Calculated properties

Formula & Space group & System & Functional & Remark & Result & experiment \\
\hline
Cd$_2$NiC$_{10}$N$_4$O$_8$H$_{14}$Cl$_4$ & P$\bar{1}$, No. 2 & - & PBEsol & - & bulk modulus 21 GPa & - \\
ordered Cd$_{0.25}$Hg$_{0.25}$Zn$_{0.5}$Te & Amm2, No. 38 & Cm ordered phase, 46% dissimilar pairs & Stillinger-Weber (force field) & - & volume 31.0 Å³ per atom & - \\
Ag$_7$Au & C2/m, No. 12 & - & r2SCAN+rVV10 & - & calculated band gap 0.00 eV & - \\
LaAuO$_2$ & Pnnm, No. 58 & biaxially strained by +1.5% in the (010) plane & r2SCAN & doubtful & hole mass (harmonic mean over directions) 1.064 m_e & - \\
HfSSe & P6$_3$mc, No. 186 & - & QSGW & - & calculated smallest direct gap 2.840 eV & - \\
AgCu2Sn4 & C2/m & on the lattice of NiCu2Sn4 & r2SCAN & - & calculated band gap 0.00 eV & - \\
Pb$_5$ZnS$_2$Te$_4$ & Cm, No. 8 & - & TPSSh & - & calculated smallest direct gap 1.533 eV & - \\
caesium orthovanadate & Imm2, No. 44 & - & PET-MAD-S 1.6+D3(BJ) (machine-learned potential) & - & lowest optical phonon at the zone centre (negative if imaginary) 47.61 cm⁻¹ & - \\
Al$_4$SnC$_2$Se & P$\bar{6}$m2, No. 187 & in the Sc$_4$SnC$_2$Se lattice & LDA & - & density of states within about 0.2 eV of the Fermi level 0.197 states/eV per atom & - \\
RaCrS$_2$ & P4/nmm, No. 129 & opposite spins on successive (100) layers & r2SCAN & - & calculated band gap 0.36 eV & - \\
Fe$_5$Al$_3$ & Cmmm, No. 65 & -0.75% uniaxial deformation along [001] & WC & - & net moment 0.41 μB per atom & - \\
triniobium aluminide & P4/mmm, No. 123 & - & HSE06 & - & density of states within about 0.2 eV of the Fermi level 0.430 states/eV per atom & - \\
tricalcium divanadate & C2/m, No. 12 & - & DD-r2SCANH & - & calculated smallest direct gap 6.298 eV & Ca3V2O8 (R3c): band gap 3.55 eV (powder, UV-vis diffuse reflectance) \\
TaMo$_3$Se$_8$ & Imm2, No. 44 & - & r2SCAN+rVV10 & - & density of states within about 0.4 eV of the Fermi level 0.302 states/eV per atom & - \\
Sr$_2$ZnAsPO$_8$ & R3m, No. 160 & - & MACE-MPA-0 (machine-learned potential) & without LO-TO splitting & top optical phonon 1063 cm⁻¹ & - \\
Cu$_3$AgTiTe$_4$ & I222, No. 23 & biaxially strained by -1.6% in the (001) plane & GLLB-SC & - & hole mass (harmonic mean over directions) 0.846 m_e & - \\
Co$_9$B$_2$Ge$_4$ & I$\bar{4}$2m, No. 121 & - & PBEsol+DMFT & - & largest lasting moment of a d shell in the paramagnet 0.288 μB; largest instantaneous moment of a d shell 1.423 μB; mass enhancement of the quasiparticles 1.546 & - \\
TiFeN & P4/nmm, No. 129 & AFM ↑↑↓↓ & r2SCAN & - & density of states within about 0.4 eV of the Fermi level 0.564 states/eV per atom; largest spin moment on one atom 2.415 μB & - \\
SrIrPd & Imma, No. 74 & - & PBEsol & - & density of states within about 0.2 eV of the Fermi level 0.573 states/eV per atom; shear modulus (Hill average) 56.38 GPa; Young's modulus (Hill average) 147.6 GPa; Poisson's ratio (Hill average) 0.309; longitudinal speed of sound in a polycrystal 4.258 km/s; transverse speed of sound in a polycrystal 2.239 km/s & - \\
Cs$_2$ScBr$_5$ & P4/mmm, No. 123 & - & PET-OMAD-S (machine-learned potential) & - & volume 38.8 Å³ per atom & - \\
Ba$_2$MgF$_6$ & I4/mmm, No. 139 & [001]–[100] shear strain: +1.5% & PBEsol & - & calculated band gap 6.94 eV & - \\
MgCu$_2$TiTe$_4$ & Pmm2, No. 25 & - & PBEsol & - & volume 28.1 Å³ per atom & - \\
NaAlSSe & R3m, No. 160 & - & HSE06 & - & calculated smallest direct gap 3.400 eV & - \\
Mn$_3$Fe$_3$Co$_2$Ni$_2$ & P4mm, No. 99 & - & SevenNet-l3i5 (machine-learned potential) & - & lowest optical phonon at the zone centre (negative if imaginary) 60.40 cm⁻¹ & - \\
C$_{10}$H$_{14}$O$_4$Pt & P$\bar{1}$, No. 2 & - & rVV10 & doubtful & hole mass (harmonic mean over directions) 2.449 m_e & - \\
IrCu$_5$ & R32, No. 155 & biaxially strained by -1.5% in the (10$\bar{1}$0) plane & HSE06 & - & calculated band gap 0.00 eV & - \\
C4H12Br6O4Ta2 & P-1 & -4.5% biaxial strain in the (001) plane, other dimensions held & HSE06+D3 & - & calculated band gap 3.60 eV & - \\
W$_2$IrPtNi$_2$ & P4mm, No. 99 & in the W$_2$CoPtNi$_2$ lattice & vdW-DF-cx & doubtful & density of states within about 0.2 eV of the Fermi level 0.957 states/eV per atom & - \\
MgIn$_2$AlSn$_2$ & Ibam, No. 72 & - & SOGGA11 & doubtful: it includes the strain energy of another functional's geometry & energy of formation -0.10 eV per atom & - \\
ordered Ga$_{0.75}$Al$_{0.125}$In$_{0.125}$As$_{0.875}$Sb$_{0.125}$ & Cm, No. 8 & - & r2SCAN & - & volume 24.1 Å³ per atom & - \\
Tl$_2$SCl$_4$Br$_2$ & I4/mmm, No. 139 & - & HSE06 & - & elastic constant C33 21.14 GPa; elastic constant C44 7.46 GPa; Poisson's ratio (Hill average) 0.289; longitudinal speed of sound in a polycrystal 2.163 km/s; transverse speed of sound in a polycrystal 1.178 km/s; elastic Debye temperature 127.8 K & - \\
La4RhLi3 & Pmm2 & on the lattice of La4RhCu3 & vdW-DF-cx & - & calculated band gap 0.00 eV & - \\